Computed values

Ga$_{5}$Y$_{3}$O$_{12}$ (space group Ia-3d, no. 230) | HSE06+D3 | mean atomic volume 11.3 Å³ per atom; vs experiment: volume 11.55 Å³/atom (diffraction)
ZnGd$_{2}$BaO$_{5}$ (space group Pnma, no. 62) | r²SCANh | mean atomic volume 14.2 Å³ per atom; vs experiment: volume 14.34 Å³/atom (diffraction)
L12 Pt$_{3}$Y | rev-vdW-DF2 | mean atomic volume 17.2 Å³ per atom; vs experiment: volume 16.84 Å³/atom (diffraction)
CdI2-type VCl2 (space group P-3m1) | revPBE (remark: it relaxed far from the starting structure) | V spin moment 2.40 μB
Ga$_{3}$CuK$_{2}$Se$_{6}$ (space group C2/c, no. 15) | vdW-DF3-opt2 | unit-cell edge length a 11.053 Å | b 11.070 Å | c-axis lattice parameter 20.739 Å | interaxial angle β 97.73 degrees
half-Heusler PtYSb, r²SCAN-relaxed geometry | CAM-B3LYP | calculated minimum direct band gap 2.88 eV; vs experiment: band gap 0.16 eV (high-temperature resistivity)
Cr7C3 (space group Pnma) | SCAN | Cr spin moment 0.61 μB
BaFeF4 (space group Cmc21) | r²SCAN+D4 | mean atomic volume 15.0 Å³ per atom; vs experiment: volume 15.33 Å³/atom (diffraction)
rocksalt PbS, geometry: r2SCAN-rVV10 | HISS | calculated minimum direct band gap 0.97 eV; vs experiment: smallest direct gap 0.41 eV (rocksalt, 300 K)
Ag$_{2}$GeS$_{3}$ (space group Cmc2$_{1}$, no. 36), r²SCAN-relaxed geometry | HISS | calculated bandgap energy 2.15 eV; vs experiment: band gap 2.04 eV (powder, UV-vis diffuse reflectance)
CsCl-type PtSc | optB86b-vdW | mean atomic volume 17.6 Å³ per atom; vs experiment: volume 17.45 Å³/atom (diffraction)
rock-salt SrO (space group Fm-3m), on the r2SCAN structure | DD-r²SCANH with spin-orbit coupling | calculated bandgap energy 6.11 eV; vs experiment: band gap 5.77 eV
BaPd(IO3)4 (space group P1) | DFT (PBEsol) | unit-cell edge length a 5.790 Å | b 7.293 Å | c-axis lattice parameter 7.908 Å | lattice angle α 105.24 degrees | interaxial angle β 93.60 degrees | γ 113.33 degrees
AlB2-type CrB$_{2}$ (space group P6/mmm, no. 191) | r²SCAN+D4 | P-wave velocity 9.83 km/s | shear wave velocity 6.25 km/s | Debye temperature (Θ$_{D}$) 1024 K; vs experiment: Debye temperature 690 K (calorimetric, low temperature, acoustic modes only convention, low-temperature heat capacity)
hexagonal LaBr$_{3}$, geometry: r2SCAN-rVV10 | DD-RSH-CAM with spin-orbit coupling | calculated bandgap energy 5.44 eV; vs experiment: band gap 5.9 eV
Ti$_{3}$Nd$_{2}$BaO$_{10}$ (space group P2$_{1}$/m, no. 11) | r²SCAN+D3 (remark: it relaxed far from the starting structure) | formation enthalpy -3.57 eV per atom
BiRbGeS$_{4}$ (space group P2$_{1}$/c, no. 14) | vdW-DF-cx | formation enthalpy -0.70 eV per atom
zircon-type YAsO$_{4}$ (space group I4$_{1}$/amd, no. 141), r²SCAN-relaxed geometry | G0W0@PBE | calculated minimum direct band gap 6.81 eV
MAX-phase V$_{2}$GeC | r²SCAN+D3 | unit-cell edge length a 2.984 Å | c-axis lattice parameter 11.977 Å; vs experiment: a = 3, c = 12.25 Å (MAX phase)
Rb4Ge(P2S6)2 (space group C2/c) | DFT-LDA | mean atomic volume 24.7 Å³ per atom; vs experiment: volume 27.35 Å³/atom (293 K, diffraction)
ε-FeSi (space group P213) | vdW-DF3-opt2 | total magnetic moment per atom 0.00 Bohr magnetons per atom; vs experiment: FeSi (phase not stated): saturation moment per atom 0.1 μB (5 K, disordered alloy, per Fe atom, magnetisation measurements)
CuBaSeF (space group P4/nmm, no. 129) | r²SCAN0 | formation enthalpy -2.41 eV per atom
Os$_{2}$Si$_{3}$ (space group Pbcn, no. 60) | vdW-DF3-opt2 | calculated bandgap energy 0.82 eV; vs experiment: band gap 2.3 eV (orthorhombic)
B1 CeN | DFT (PBE) | Ce spin moment 0.26 μB